Computed values

compound & space group & system & theory & result & experiment \\
\hline
Mg3BN3 (magnesium boron nitride) & P6_3/m & at 12 GPa & DFT (PBEsol) & theoretical lowest direct bandgap 2.840 eV & - \\
ZnAl4As4S & R3m & - & HLE17 & theoretical lowest direct bandgap 2.114 eV & - \\
WY6O12 & R-3 & -2.4% axial strain in the [0001] direction & revTPSS & theoretical lowest direct bandgap 3.390 eV & - \\
BaSiN2 & I-42d & under biaxial strain of +2.4% in the (110) plane, other dimensions fixed & RS-DDH & theoretical lowest direct bandgap 3.836 eV & unstrained BaSiN2 (Cmce): band gap 4.1 eV (powder, diffuse reflectance) \\
PtRbO6I & P312 & (11-20) in-plane biaxial strain of +1.6% & N12-SX & theoretical lowest direct bandgap 3.902 eV & - \\
Ca2RbCsP2 & P4mm & - & RS-DDH & theoretical lowest direct bandgap 2.817 eV & - \\
ordered In0.25Al0.75P & Amm2 & at 6 GPa & WC & theoretical lowest direct bandgap 1.274 eV & - \\
ordered Ga0.4Al0.6P & R3m & at 4 GPa & hybrid DFT (HSE06) & theoretical lowest direct bandgap 3.067 eV & - \\
Cu2LuLaO2Se2 & P4mm & (100) in-plane biaxial strain of -2% & hybrid DFT (HSE06) & theoretical lowest direct bandgap 2.099 eV & - \\
beta-tellurium trioxide & - & (0001) in-plane biaxial strain of -2% & WC & theoretical lowest direct bandgap 1.582 eV & - \\
InSiS3 & P-31m & - & rVV10 & theoretical lowest direct bandgap 1.666 eV & - \\
Ba2NaKBr6 & R3 & (0001) in-plane biaxial strain of -1.5% & hybrid DFT (HSE06) & theoretical lowest direct bandgap 5.780 eV & - \\
AlB2N3 & Cmc21 & at 8 GPa & hybrid DFT (HSE06) & theoretical lowest direct bandgap 6.083 eV & - \\
B2NP & P3m1 & (10-10) in-plane biaxial strain of +3% & HSEsol & theoretical lowest direct bandgap 1.332 eV; total energy per atom referenced to zero strain 28.65 meV/atom; mean in-plane stress σ_∥ (positive = tensile) 17.05 GPa & - \\
AgMgI3 & R-3 & - & hybrid DFT (HSE06) & theoretical lowest direct bandgap 3.828 eV & - \\
MgCd4Te5 & R3m & +2.25% uniaxial strain along [1-100] & vdW-DF3-opt1 & theoretical lowest direct bandgap 0.662 eV & - \\